We ran GGA-PBEsol on ordered Hg0.25Mg0.75S0.5Se0.5 (space group Pmm2) and found that its bulk modulus is 53 GPa.

When HgCaOS (space group P63mc) is calculated with SevenNet-0 (machine-learned potential), the bulk modulus is 68 GPa.

When wurtzite AlN (space group P63mc) is calculated with PET-MAD-S 1.6+D3(BJ) (machine-learned potential), the bulk modulus is 199 GPa. As measured, it has a bulk modulus of 201 GPa.

We ran MACE-MPA-0+D3(BJ) (machine-learned potential) on ordered Mg0.25Cd0.5Zn0.25O (space group Cm) and found that its bulk modulus is 103 GPa.

When GeSi9C2 (space group Cm) is calculated with PET-OMAD-S (machine-learned potential), the bulk modulus is 107 GPa.

We ran AM05 on rock-salt HfN (space group Fm-3m) and found that its bulk modulus is 290 GPa. Experimentally, HfN (Fm-3m) has a bulk modulus of 260 GPa.

When Al3ScO6 (space group R3) is calculated with SevenNet-l3i5+D3(BJ) (machine-learned potential), the bulk modulus is 219 GPa.

When zinc blende CdTe (space group F-43m) is calculated with CHGNet 0.3.0 (machine-learned potential), the bulk modulus is 27 GPa. In experiments on it, the bulk modulus is 42.4 GPa.